beta-SrCN₂ by rev-vdW-DF2 -> volume per atom 17.4 Å^3/atom; vs experimental value: volume 17.12 Å³/atom (293 K, diffraction)